With AM05, we obtain for Al4CoNb2 (Cm) (magnetic ordering: ferromagnetic) a net spin moment of 0.05 μ_B/atom. With rSCAN, we obtain for BaScAuSe3 (P21/m) (remark: doubtful: it includes the strain energy of another functional's geometry) a formation energy per atom of -1.60 eV atom⁻¹. Calculations on C2H12Ga2N2 (P21/c) with r2SCAN+D3(BJ) yield a formation energy per atom of -0.12 eV atom⁻¹. Calculations on Na2Sn2O5 (C2/m) with DFT-r2SCAN yield a computed smallest valence-to-conduction band gap at the same k-point of 1.752 eV. With MACE-MPA-0 (machine-learned potential), we obtain for Hg2GeTe4 (I-4) (under biaxial strain of -2% in the (100) plane) a strain-induced change in total energy of 2.547 meV atom⁻¹ and a mean in-plane normal stress in the tension-positive convention of -0.593 GPa. Calculations on Sb4TeSe3Cl4 (P3m1) (-1.6% biaxial strain in the (0001) plane) with BEEF-vdW yield a direction-averaged hole mass m_h (harmonic mean) of 1.185 m_0, a strain-induced change in total energy of 2.395 meV atom⁻¹ and a mean in-plane normal stress in the tension-positive convention of -0.730 GPa. Calculations on chalcopyrite CuGaS2 (I-42d) with DFT-HSE06 yield a volume of 18.9 Å³/atom. Experiment gives it a volume of 18.75 Å³/atom (diffraction). Calculations on C8H10P2 (P21/c) (at 2 GPa) with r2SCAN+D3(BJ)-ATM yield a computed smallest valence-to-conduction band gap at the same k-point of 3.452 eV. Calculations on AgKO2 (Pmmm) (under biaxial strain of -1% in the (001) plane) with DFT-HSE06 yield a distance from O to its farthest first-shell neighbor of 1.989 Å and a strain along the (001) plane normal of 0.497 %. With DFT-PBEsol, we obtain for Pt2MnSb (Fm-3m) (remark: without LO-TO splitting) a maximum zone-center phonon frequency (no LO-TO splitting) of 167 1/cm. With SevenNet-l3i5 (machine-learned potential), we obtain for CeCoNiSb2 (P4/nmm) (remark: without LO-TO splitting) a maximum zone-center phonon frequency (no LO-TO splitting) of 247 1/cm. With DFT-PBEsol, we obtain for SnAl4Pt (P4/mmm) a formation energy per atom of -0.38 eV atom⁻¹.